First-principles data

quaternary Heusler CrFeCoGa [F-43m] / r²SCAN / mean density of states in a window of roughly ±0.2 eV centred on EF: 0.621 states/eV per atom / mean Fermi speed: 2.784 10⁵ m/s / spin polarisation near the Fermi level: -45.50 % / maximum local spin moment: 2.726 Bohr magnetons
Co2ZrSi2 [I4/mmm], biaxial ε∥ = -1%, (110) plane / PBE / mean density of states in a window of roughly ±0.2 eV centred on EF: 0.530 states/eV per atom / strain-induced change in total energy: 3.494 meV per atom / avg. in-plane stress (+ = tension): -4.138 GPa
TiPtSi [F222] / revPBE / mean density of states in a window of roughly ±0.2 eV centred on EF: 0.892 states/eV per atom
Co3Ni3Cd2N2 [P4mm] / r²SCAN / mean density of states in a window of roughly ±0.2 eV centred on EF: 0.452 states/eV per atom / spin polarisation near the Fermi level: -27.68 % / maximum local spin moment: 1.300 Bohr magnetons
LiMgGa2Ge2 [P3m1] / PBE / mean density of states in a window of roughly ±0.2 eV centred on EF: 0.289 states/eV per atom
Ni3In2Bi2 [C2/m] / PBEsol / mean density of states in a window of roughly ±0.2 eV centred on EF: 0.516 states/eV per atom
Co3Pt2Cu3 [P-4m2], +0.75% uniaxial strain parallel to [001] / PBEsol / mean density of states in a window of roughly ±0.2 eV centred on EF: 1.098 states/eV per atom / spin polarisation near the Fermi level: -64.49 % / maximum local spin moment: 1.765 Bohr magnetons / strain-induced change in total energy: 0.194 meV per atom / uniaxial tensile stress (negative in compression): 1.080 GPa
Ag3Sb [Pmm2] / PBE / mean density of states in a window of roughly ±0.2 eV centred on EF: 0.276 states/eV per atom
TiN [P6_3/mmc] / PBEsol / mean density of states in a window of roughly ±0.2 eV centred on EF: 0.476 states/eV per atom / mean Fermi speed: 4.937 10⁵ m/s
ScNb3 [P2/m], -2% uniaxial strain along [100] / PBEsol / mean density of states in a window of roughly ±0.2 eV centred on EF: 1.302 states/eV per atom / uniaxial tensile stress (negative in compression): -1.517 GPa
Sn2PbSi [P3m1], on the lattice of Sn2GeSi / PBE / mean density of states in a window of roughly ±0.2 eV centred on EF: 0.210 states/eV per atom / mean Fermi speed: 4.083 10⁵ m/s
ordered Hf0.5Ti0.5N [P4/mmm] / RPBE+SOC / mean density of states in a window of roughly ±0.2 eV centred on EF: 0.385 states/eV per atom / mean Fermi speed: 7.737 10⁵ m/s
CaMg4La [F-43m] / PBEsol / mean density of states in a window of roughly ±0.2 eV centred on EF: 0.648 states/eV per atom
MnFeCo4Ni2 [P3m1], biaxial ε∥ = -2%, (0001) plane / LDA / mean density of states in a window of roughly ±0.2 eV centred on EF: 1.352 states/eV per atom / spin polarisation near the Fermi level: -11.59 % / maximum local spin moment: 1.848 Bohr magnetons
L12 Pd3Fe, biaxial ε∥ = -2.4%, (001) plane / PBE / mean density of states in a window of roughly ±0.2 eV centred on EF: 0.916 states/eV per atom / mean Fermi speed: 2.990 10⁵ m/s / spin polarisation near the Fermi level: -50.65 % / maximum local spin moment: 3.273 Bohr magnetons / strain-induced change in total energy: 11.33 meV per atom / avg. in-plane stress (+ = tension): -5.235 GPa [experiment: unstrained Pd3Fe (ordered AuCu3 type, Pm-3m): ordered moment 2.73 μB (for Fe)]
Cu2Sb [P4/nmm], -1% uniaxial strain parallel to [110] / vdW-DF2 / mean density of states in a window of roughly ±0.2 eV centred on EF: 0.378 states/eV per atom
ZrNb3Al2C2 [P3m1], external pressure of 1.5 GPa / LDA / mean density of states in a window of roughly ±0.2 eV centred on EF: 0.395 states/eV per atom
ordered PbGe0.25Sn0.75 [P2] / LDA / mean density of states in a window of roughly ±0.2 eV centred on EF: 0.122 states/eV per atom
NiGe2 [P-3m1] / PBE / mean density of states in a window of roughly ±0.2 eV centred on EF: 0.394 states/eV per atom
LaIn3 [Pm-3m] / PBE+SOC (remark: doubtful) / mean density of states in a window of roughly ±0.2 eV centred on EF: 0.531 states/eV per atom / mean Fermi speed: 5.780 10⁵ m/s
Ti3PtSi4 [Pm], +1% biaxial strain in the (001) plane / PBEsol / mean density of states in a window of roughly ±0.2 eV centred on EF: 0.656 states/eV per atom / strain-induced change in total energy: 1.624 meV per atom / avg. in-plane stress (+ = tension): 1.826 GPa
Cr2CoGa [Fm-3m] / optB86b-vdW / mean density of states in a window of roughly ±0.2 eV centred on EF: 1.218 states/eV per atom / mean Fermi speed: 1.831 10⁵ m/s / spin polarisation near the Fermi level: 32.44 % / maximum local spin moment: 2.078 Bohr magnetons
W2O3Se3 [Cmm2], constrained to the W2O3S3 lattice / r²SCAN / mean density of states in a window of roughly ±0.2 eV centred on EF: 0.035 states/eV per atom
AgGaSeTe [P3m1] / PBE+D3(BJ) / mean density of states in a window of roughly ±0.2 eV centred on EF: 0.358 states/eV per atom / mean Fermi speed: 6.331 10⁵ m/s